First-principles data

1. rock-salt HfC (space group Fm-3m, No. 225): r2SCAN lattice constant a 4.634 Å, density 12.72 g/cm³, mean distance to the nearest neighbour 2.317 Å [experiment: a = 4.637 Å, density = 12.3 g/cm³ (cubic, 293 K)]
2. Cs$_{2}$TiF$_{6}$ (space group P-3m1, No. 164), (0001) biaxial strain, ε = -1.5%: PBEsol lattice constant a 6.058 Å, lattice constant c 5.077 Å, density 4.401 g/cm³, mean distance to the nearest neighbour 2.142 Å, shortest distance from Cs to its first shell of neighbours 3.074 Å, longest distance from Cs to its first shell of neighbours 3.251 Å [experiment: unstrained Cs2TiF6 (P-3m1): density = 4.1 g/cm³; unstrained Cs2TiF6 (hexagonal, P-3m1): a = 6.15, c = 4.96 Å (X-ray diffraction)]